cubic perovskite SrTcO$_3$ by r²SCAN → shear modulus G 95.9 GPa, elastic modulus (E) 246 GPa, Poisson's ratio (μ) 0.28, crystallographic density D$_x$ 6.24 g/cm³, bulk modulus of elasticity 191 GPa, A^U 0.25
Tl3MnSb2S6 (P-1) by r²SCAN → m$_e$* 1.20 mₑ
ZrP$_2$S$_6$ (P4$_2$/m) by r²SCAN → shear modulus G 14.6 GPa, elastic modulus (E) 36.8 GPa, Poisson's ratio (μ) 0.26, crystallographic density D$_x$ 2.60 g/cm³, bulk modulus of elasticity 22.9 GPa, A^U 2.2
Hf$_2$MoAl$_3$ (R-3m) by r²SCAN → average Bader volume of Hf 16.5 Å^3, average Bader volume of Mo 28.1 Å^3, average Bader volume of Al 14.5 Å^3
C$_{16}$H$_{16}$N$_4$OS (P-1) by r2SCAN+rVV10 → magnitude of C$_Q$(S) 35.7 MHz, highest S NQR frequency 18.9 MHz
magnesium antimonide (Mg$_3$Sb$_2$) (P-3m1) by r2SCAN+rVV10 → band gap pressure coefficient -30.1 meV/GPa, calculated change in band gap per unit volumetric strain 1.42 eV, bulk modulus of elasticity 47.3 GPa [measured: bulk modulus 38 GPa (trigonal CaAl2Si2-type, 300 K, equation of state fit to powder XRD)]
AlPSe$_2$S$_2$ (P1) by r2SCAN+rVV10 → average Bader charge of Al 2.26 e, average Bader charge of P 1.01 e, average Bader charge of Se -0.67 e, average Bader charge of S -0.96 e
ScMgAg$_3$ (Cmcm) by r²SCAN → electronic density of states at the Fermi level N(E$_F$) 0.51 per eV per atom
cesium copper tribromide (CsCuBr$_3$) (C222$_1$) by r2SCAN+rVV10 → elastic tensor component C$_{11}$ 33.1 GPa, elastic tensor component C$_{12}$ 11.1 GPa, elastic tensor component C$_{13}$ 7.6 GPa, elastic tensor component C$_{22}$ 37.5 GPa, elastic tensor component C$_{23}$ 8.9 GPa, elastic tensor component C$_{33}$ 36.3 GPa
Pt9GaSn2 (P4/mmm) by r²SCAN → Sn 5s orbital occupancy per atom 1.4, barycentre of the filled part of the Sn 5s band referenced to the Fermi energy -8.11 eV, Sn 5p orbital occupancy per atom 2.5, barycentre of the filled part of the Sn 5p band referenced to the Fermi energy -5.41 eV
Y2Cu3Zn (Cm) by r²SCAN → elastic tensor component C$_{46}$ 10.3 GPa
Na2Ni3Cl8 (R-3m) by r2SCAN+U → net magnetic moment μ 0.00 μ_B/atom
Ti$_5$ZnBi$_3$ (P6$_3$/mcm) by r²SCAN → atomic volume 18.9 Å³/atom
K$_3$La$_3$HfS$_8$ (R-3m) by r2SCAN+rVV10 → calculated minimum direct energy gap 2.49 eV, calculated band gap including spin-orbit coupling 2.44 eV
Hf2PdAu6 (C2/m) by r²SCAN → volume-normalized absorption cross section of a small nanosphere in water (400–700 nm) 14 μm²/μm³, volume-normalized absorption cross section of a small nanosphere in water (700–1350 nm) 5.4 μm²/μm³
elpasolite CABB by r2SCAN+rVV10 shifted to the HSE06 gap → RI (long-wavelength limit) 2.15, ε$_∞$ 4.63, refractive index at 589 nm 2.33, photon energy hν at the 1 per micron onset of direct absorption 3.20 eV, calculated absorption onset energy minus bandgap 1.13 eV, photon energy hν at the 10 per micron onset of direct absorption 3.20 eV
Rb$_2$BiInTe$_4$ (I-42m) by r2SCAN+rVV10 → m$_e$* (DOS) 3.4 mₑ, N$_c$ at 300 K 1.6e+20 per cm³, energy offset of the second conduction band from the first 0.44 eV, hole effective mass 0.53 mₑ, m*$_{DOS}$,h 1.1 mₑ, VB effective density of states at 300 K 2.7e+19 per cm³
Sc$_2$MgZr$_3$ (Cmcm) by r²SCAN → electronic density of states at the Fermi level N(E$_F$) 0.95 per eV per atom
CsNaAg2Se2 (P-3m1) by r2SCAN+rVV10 → m$_e$* 0.12 mₑ
VFe$_4$Au (F-43m) by r²SCAN → bare conduction-electron plasma energy E$_p$ 4.05 eV, energy of the lowest plasmon mode 11.15 eV, solar absorptance at zero transmittance 38 %, visible light transmission (VLT) through a 10 nm film 18 %, average interband ε₂ between 800 and 2500 nm 49
SrNi$_4$Sb$_2$ (R-3m) by r²SCAN → intraband plasma frequency 3.60 eV, rms electron group velocity at E$_F$ 4.19 ×10⁵ m/s, ρ$_{0λ}$ product 16.8 ×10⁻¹⁶ Ω m², lowest plasma frequency ω$_p$ 1.26 eV, largest principal plasma frequency 4.32 eV, resistivity–mean free path product along the best axis 11.7 ×10⁻¹⁶ Ω m²
CuMnRhO$_6$ (C2/c) by r2SCAN+U → Cu 3d orbital occupancy per atom 9.1, band center ε_3d − E$_{VBM}$ of occupied Cu states -3.78 eV, Mn 3d orbital occupancy per atom 4.8, band center ε_3d − E$_{VBM}$ of occupied Mn states -4.18 eV, Rh 4d orbital occupancy per atom 6.6, band center ε_4d − E$_{VBM}$ of occupied Rh states -4.47 eV
Nb$_4$SnC$_2$N (P-6m2) by r²SCAN → bare conduction-electron plasma energy E$_p$ 4.92 eV, smallest eigenvalue of the unscreened plasma frequency tensor 2.87 eV, energy of the lowest plasmon mode 19.13 eV, solar absorptance at zero transmittance 41 %, visible light transmission (VLT) through a 10 nm film 23 %, energy width ΔE of the hyperbolic window 0.00 eV
zinc chromate (ZnCrO$_4$) (Cmcm) by HSE → calculated VBM–CBM gap 3.38 eV
BaCaZnP$_2$ (Cmc2$_1$) by r2SCAN+rVV10 → calculated minimum direct energy gap 0.93 eV
La2Pd3AuGa4 (P-4m2) by r²SCAN → La 5d contribution to N(E$_F$) in states per eV per La atom 0.99, La 4f contribution to N(E$_F$) in states per eV per La atom 0.096, Pd 4d contribution to N(E$_F$) in states per eV per Pd atom 0.24, Au 5d contribution to N(E$_F$) in states per eV per Au atom 0.13, Ga 4s contribution to N(E$_F$) in states per eV per Ga atom 0.050, Ga 4p contribution to N(E$_F$) in states per eV per Ga atom 0.66
Mn3CoPt12 (P4/mmm) by r²SCAN → volume dependence of the magnetic moment, ∂ln m/∂ln V 0.37, bulk modulus of elasticity 232 GPa
NaNbOCl$_4$ (C2) by r2SCAN+rVV10 → m*$_{DOS}$,h 11 mₑ, VB effective density of states at 300 K 9.2e+20 per cm³, energy separation between the two highest valence bands 0.13 eV
MnAl$_5$ (P6$_3$22) by r²SCAN (remark: metallic, and in good metals electrons carry most of the heat) → ratio of bulk to shear moduli (K/G) 1.26, longitudinal wave speed c$_L$ 6.94 km s⁻¹, transverse sound velocity 4.31 km s⁻¹, average sound velocity 4.75 km s⁻¹, T$_{Debye}$ 574 K, amorphous limit of the lattice thermal conductivity 1.4 W/m·K
ZnSnTeO$_6$ (P-31c) by r²SCAN → energy separation between the two highest valence bands 0.00 eV
CaPd$_2$Ga$_2$ (I4/mmm) by r²SCAN → bare conduction-electron plasma energy E$_p$ 5.07 eV, smallest eigenvalue of the unscreened plasma frequency tensor 4.86 eV, energy of the lowest plasmon mode 3.11 eV, extent of the optically clear region above the plasmon energy 0.00 eV, −Re(ε)/Im(ε) at a wavelength of 633 nm 1.1, solar absorptance at zero transmittance 30 %
RbKNaBi (P6$_3$mc) by r2SCAN+rVV10 → E$_{form}$ -0.51 eV atom⁻¹